zirconium tungsten oxide ZrW2O7 (space group P2_1) by a learned potential, on a structure that the potential relaxed and DFT didn't → volume by a learned potential, on a structure that it relaxed and DFT didn't 11.71 Å³ per atom, formation energy by a learned potential, on a structure that it relaxed and DFT didn't -2.595 eV per atom, energy above rivals by a learned potential, on a structure that it relaxed and DFT didn't 55 meV per atom
antimony tetroxide (SbO2) (space group Cc) by a learned potential, on a structure that the potential relaxed and DFT didn't → volume by a learned potential, on a structure that it relaxed and DFT didn't 17.27 Å³ per atom, formation energy by a learned potential, on a structure that it relaxed and DFT didn't -1.380 eV per atom, energy above rivals by a learned potential, on a structure that it relaxed and DFT didn't 220 meV per atom [observed: Sb2O4 (phase not stated): formation enthalpy = -213 kcal/mol (298 K); SbO2 (Pna21): volume = 12.90 Å³/atom (diffraction)]
scandium aluminum niobium telluride ScAlNb2Te6 (space group R-3) by a learned potential, on a structure that the potential relaxed and DFT didn't → volume by a learned potential, on a structure that it relaxed and DFT didn't 26.40 Å³ per atom, formation energy by a learned potential, on a structure that it relaxed and DFT didn't -0.635 eV per atom, energy above rivals by a learned potential, on a structure that it relaxed and DFT didn't 158 meV per atom